Within an optimally tuned hybrid with spin-orbit coupling, monoclinic Cs2 Ga1 O1 Rb1 S2 (P2₁/c) is found to have a computed band gap of 4.94 eV.

orthorhombic Ba$_{2}$Na$_{3}$NbP$_{4}$ (Cmc2$_{1}$) was studied in HSE06 hybrid DFT, where its computed band gap equals 1.64 eV.

Within HSE06 hybrid DFT, hexagonal Be$_{4}$O$_{7}$Te (P6$_{3}$mc) is found to have a computed band gap of 4.65 eV.

Within HSE06 hybrid DFT, monoclinic GeHgRb$_{2}$Te$_{6}$Zn$_{2}$ (C2/c) is found to have a computed band gap of 0.77 eV.

KTl5O3 (P31m) was studied in HSE06 with spin-orbit coupling, where its computed band gap equals 1.63 eV.

orthorhombic AlInSe$_{3}$ (Cmc2$_{1}$) was studied in HSE06 hybrid DFT, where its computed band gap equals 1.82 eV.

Within r2SCAN meta-GGA, MgFe2As2 (P2/c) is found to have a computed band gap of 0.00 eV.

rhombohedral C$_{7}$Cr$_{4}$Ti$_{3}$ (R$\bar{3}$m) was studied in DFT (PBEsol), where its computed band gap equals 0.00 eV.

rock-salt InSb (Fm-3m) was studied in HSE06 hybrid DFT, where its computed band gap equals 0.00 eV. Experimentally, InSb (ZnS type, F-43m) has a band gap of 0.17 eV (298 K).

hexagonal Cu$_{3}$K$_{2}$Se$_{3}$ (P6$_{3}$/mcm) was studied in r²SCAN+rVV10, where its computed band gap equals 0.00 eV.

γ-N$_{4}$Si$_{3}$ was studied in HSE06 hybrid DFT, where its computed band gap equals 4.77 eV. As measured, it has a band gap of 4.85 eV (powder, soft X-ray emission and absorption).

Within HSE06 hybrid DFT, alpha-F$_{3}$N is found to have a computed band gap of 9.11 eV.

Within HSE06 hybrid DFT, monoclinic OS$_{3}$Si$_{2}$ (P2/c) is found to have a computed band gap of 4.64 eV.

tetragonal Cr$_{2}$FO$_{4}$ (P4/n) was studied in HSE06 hybrid DFT, where its computed band gap equals 2.77 eV.

Zn15In2P12 (C2/c) was studied in DD-r²SCANH with spin-orbit coupling, where its computed band gap equals 0.96 eV.

Within r2SCAN meta-GGA, cubic BaInNb$_{2}$O$_{6}$ (Fm$\bar{3}$m) is found to have a computed band gap of 0.00 eV.